1. rhombohedral GaAlO₃ (R3c, no. 161): MACE-MPA-0 (machine-learned potential) volume 9.3 Å³ per atom
2. trigonal Au₂In₆Sn (P3̄m1, no. 164): SevenNet-0 (machine-learned potential) elastic constant C44 4.74 GPa, Poisson's ratio (Hill average) 0.438, longitudinal speed of sound in a polycrystal 2.382 km/s, transverse speed of sound in a polycrystal 0.790 km/s, elastic Debye temperature 89.09 K
3. orthorhombic FeCo₃Ge(001) (Cmcm, no. 63), t_film = 7.9 Å: SevenNet-l3i5 (machine-learned potential) surface energy 1.85 J/m²
4. tetragonal VAu₈(001) (I4/mmm, no. 139), t_film = 6.0 Å: HSE06 (remark: not the ground state) net magnetic moment 0.34 μB per atom
5. monoclinic Hg₆SeTe₅ (P2, no. 3): r2SCAN lattice constant a 7.977 Å, lattice constant b 4.691 Å, lattice constant c 10.31 Å
6. tetragonal CaBe₂N₂ (I4/mcm, no. 140): HSE06 lattice constant a 5.524 Å, lattice constant c 6.856 Å, density 2.734 g/cm³, mean distance to the nearest neighbour 1.813 Å, shortest distance between two atoms 1.598 Å [measured: a = 5.561, c = 6.88 Å (diffraction)]
7. tetragonal Sc₂FePt(110) (P4/mmm, no. 123), t_film = 6.7 Å: r2SCAN surface energy 1.47 J/m²
8. Co5Ga3 (Cmmm): r2SCAN lattice constant a 5.684 Å, lattice constant b 8.082 Å, lattice constant c 4.033 Å
9. orthorhombic YPt₂Si(100) (Pnma, no. 62), t_film = 10.9 Å: HSE06 work function 4.77 eV
10. ZrSn2S4Se2 (C2/m): HSE06+D3 calculated smallest direct gap 1.804 eV
11. CaMg4Sn3 (P4/mmm), Cd substituting for Mg, 25% Cd: MS-PBEl density of states within about 0.4 eV of the Fermi level 0.292 states/eV per atom
12. monoclinic CaMgLa₄S₆ (P2/m, no. 10): r2SCAN+rVV10 (remark: doubtful: it includes the strain energy of another functional's geometry) formation energy -2.32 eV per atom
13. tetragonal Hf₄NbC₅(100) (I4/m, no. 87), t_film = 10.8 Å: r2SCAN work function 3.62 eV
14. orthorhombic VWMoGe₆ (Fmm2, no. 42): WC density of states within about 0.2 eV of the Fermi level 0.392 states/eV per atom
15. rhombohedral BaLa₂RuO₆ (R3̄, no. 148), point defect Lu_La, on 1 of 8 sublattice sites: SevenNet-0 (machine-learned potential) substitution energy -0.20 eV
16. orthorhombic KMnF₃ (Pnma, no. 62), point defect Ni_Mn, on 1 of 8 sublattice sites: LC-ωPBE (remark: not the ground state) calculated widest gap near the Fermi level 9.201 eV, calculated gap between filled and empty levels 9.201 eV, net spin moment of the cell 37 μB, largest spin moment on one atom 4.457 μB
17. orthorhombic WMoRuNi (Pmmm, no. 47), neutral point defect Ni_W, 32 atoms/cell: vdW-DF-cx density of states within about 0.4 eV of the Fermi level 0.744 states/eV per atom
18. Pt (Fm-3m), (311) surface, 4.7 Å film: HSE12s (remark: doubtful: it includes the strain energy of another functional's geometry) surface energy 1.83 J/m² [measured: Pt (Fm-3m): mean surface energy = 2.28 J/m² (solid at melting point)]
19. monoclinic Sr₂Pd₂Bi₃(100) (C2/m, no. 12), t_film = 5.3 Å: HSE06 density of states within about 0.2 eV of the Fermi level 0.197 states/eV per atom
20. monoclinic CaP₂O₄H₄ (C2/c, no. 15), neutral point defect V_H (site 1 of 2), 66 atoms/cell: LDA net spin moment of the cell 1 μB, largest spin moment on one atom 0.226 μB
21. cubic TaMn₂Si (Fm3̄m, no. 225), point defect Zn_Si, on 1 of 8 sublattice sites: PBEsol+DMFT largest lasting moment of a d shell in the paramagnet 0.529 μB, largest instantaneous moment of a d shell 1.900 μB
22. Th3N4 (R-3m): DD-PBE0 calculated widest gap near the Fermi level 2.274 eV, calculated gap between filled and empty levels 2.274 eV [measured: band gap = 1.7 eV]
23. L12-ordered CoPt₃, point defect Mg_Pt, on 1 of 24 sublattice sites: HSE12s (remark: doubtful) net spin moment of the cell 26.05 μB
24. monoclinic Y₃Sc₃In₂N₈ (P2/m, no. 10), point defect C_N (next to 1 In, 2 Sc and 3 Y), on 1 of 16 sublattice sites: r2SCAN lattice constant a 5.731 Å, lattice constant b 3.345 Å, lattice constant c 11.02 Å, mean distance from the doped site to its 6 nearest neighbours 2.385 Å, change in volume per atom 0.688 %
25. TiSi2 (C2/c), Nb substituting for Ti, 1 in 10: PET-OMAD-S (machine-learned potential) substitution energy 0.36 eV
26. tetragonal Fe₅CoPd₂Ni₂ (P4/mmm, no. 123), point defect Mn_Fe (next to 4 Co, 4 Fe and 4 Ni), 20% Mn doping: MS-PBEl density of states within about 0.4 eV of the Fermi level 0.655 states/eV per atom, spin polarisation near the Fermi level -53.22 %, net spin moment of the cell 19.58 μB, largest spin moment on one atom 3.465 μB
27. tetragonal Na₂CdSnS₄ (I4̄, no. 82), point defect Li_Na (site 2 of 2), on 1 of 8 sublattice sites: PBEsol substitution energy 0.05 eV
28. monoclinic In₃AlAsSb₃ (C2, no. 5): MS0 calculated gap between filled and empty levels 0.065 eV
29. MnSe (P63/mmc), (11-20) surface, 9.4 Å film: r2SCAN (remark: not the ground state; doubtful: it includes the strain energy of another functional's geometry) surface energy 0.60 J/m²
30. theta-CuGa₂(001), t_film = 11.5 Å: PET-MAD-S 1.6 (machine-learned potential) surface energy 1.04 J/m²
31. trigonal Ti₂Rh₃Cu(101̄0) (P3̄m1, no. 164), t_film = 11.1 Å: HSE06 work function 3.98 eV
32. rhombohedral PtTe (R3̄m, no. 166), point defect Zn_Pt, on 1 of 14 sublattice sites: r2SCAN density of states within about 0.4 eV of the Fermi level 0.436 states/eV per atom